Simulation summary

CoCu [No. 25], +0.75% biaxial strain in the (001) plane | GGA-PBE | theoretical band-gap energy: 0.0 eV
GeSi3O8 [P3] | HSE | theoretical band-gap energy: 6.6 eV
MoReS<sub>4</sub>, two-dimensional structure, -0.8% biaxial strain in its plane | GGA-PBE | work function Φ: 4.5 eV
WMo<sub>2</sub>N<sub>3</sub> [No. 12], +2% biaxial strain in the (001) plane | PET-MAD-S 1.6 (machine-learned potential) | average volume per atom: 10 A^3/atom
ScHF<sub>2</sub> [No. 123] | DFT-LDA | heat of formation: -2.9 eV per atom
Tl2O, sheet, +1.5% biaxial strain in its plane | r²SCAN | ionization energy: 5.0 eV
beta-Ag<sub>8</sub>SnSe<sub>6</sub> | r²SCAN | average volume per atom: 23 A^3/atom; vs measured: volume = 22.80 Å³/atom (diffraction)
lithium fluoride [No. 225] | PBE+D3(BJ) (remark: doubtful; without LO-TO splitting) | maximum zone-center phonon frequency (no LO-TO splitting): 288 1/cm; vs measured: highest zone-centre phonon = 305.2 cm⁻¹
cubic Ba<sub>2</sub>BiSbO<sub>6</sub> | MACE-MPA-0+D3(BJ) (machine-learned potential) | longitudinal wave velocity of the polycrystalline aggregate: 5.377 km/s | transverse wave speed c<sub>T</sub> in a polycrystalline solid: 2.853 km/s | elastic Debye temperature θ<sub>D</sub>: 375.8 K
Mg<sub>5</sub>S<sub>4</sub>Te [No. 119] | GGA-PBEsol | m<sub>h</sub>* (harmonic average over directions): 0.609 mₑ
Na3In2Cl5 [C2/m], on the lattice of Na3Ag2Cl5 | GGA-PBE (remark: doubtful) | electron band mass: 0.66 mₑ
W<sub>3</sub>MoS<sub>8</sub> [No. 25], +1.6% biaxial strain in the (010) plane | PBE+D3(BJ) | a-axis length: 3.204 angstrom | b-axis length: 12.07 angstrom | cell length c: 5.549 angstrom | ρ: 6.997 g/cm3 | ⟨d<sub>NN</sub>⟩: 2.415 angstrom | minimum first-shell coordination distance d<sub>min</sub> of W: 2.409 angstrom
Cu<sub>6</sub>GaPb [No. 25], -3% uniaxial strain along [100], other dimensions held | PET-OMat-S (machine-learned potential) | energy difference ΔE with respect to the unstrained lattice: 7.381 meV/atom | uniaxial normal stress (compression negative): -5.750 GPa
Ba<sub>4</sub>Cr<sub>6</sub>WO<sub>16</sub> [No. 42] | r²SCAN | maximum spin magnetic moment on a single atom: 2.730 μ_B
ScInN<sub>2</sub> [No. 187] | GGA-PBEsol | incompressibility: 158 GPa
Ru<sub>2</sub>CuNi [No. 47], -1.5% biaxial strain in the (001) plane | GGA-PBE | theoretical band-gap energy: 0.0 eV
RbLaTa2O7 [P4/mmm], +3% biaxial strain in the (110) plane | r²SCAN | energy difference ΔE with respect to the unstrained lattice: 12.41 meV/atom | avg. in-plane stress (+ = tension): 4.342 GPa
Cs<sub>2</sub>Zn<sub>2</sub>Cl<sub>3</sub>Br<sub>3</sub> [No. 187] | GGA-PBE (remark: doubtful) | m<sub>h</sub>* (harmonic average over directions): 1.068 mₑ
HgZnS<sub>2</sub> [No. 156] | TASK | electron band mass: 0.17 mₑ
MgCu<sub>2</sub>O<sub>3</sub> [No. 99] | rev-vdW-DF2 | ρ: 4.438 g/cm3 | ⟨d<sub>NN</sub>⟩: 1.953 angstrom | a-axis length: 3.864 angstrom | cell length c: 9.996 angstrom | mean Cu-site bond distance (CN = 4): 1.949 angstrom
ZrTaSiGe [No. 25] | MS2 | DOS near E<sub>F</sub> (about ±0.2 eV): 0.411 states/eV per atom
vanadium(IV) telluride, two-dimensional structure | r²SCAN | maximum spin magnetic moment on a single atom: 1.627 μ_B
ScB<sub>3</sub>N<sub>4</sub> [No. 44] | PBE+D3(BJ) | ρ: 2.671 g/cm3 | ⟨d<sub>NN</sub>⟩: 1.523 angstrom | a-axis length: 2.661 angstrom | b-axis length: 12.29 angstrom | cell length c: 5.074 angstrom | mean Sc-site bond distance (CN = 3): 1.842 angstrom
TaSi<sub>5</sub>C<sub>6</sub> [No. 156] | GGA-PBE (remark: without LO-TO splitting) | maximum zone-center phonon frequency (no LO-TO splitting): 867 1/cm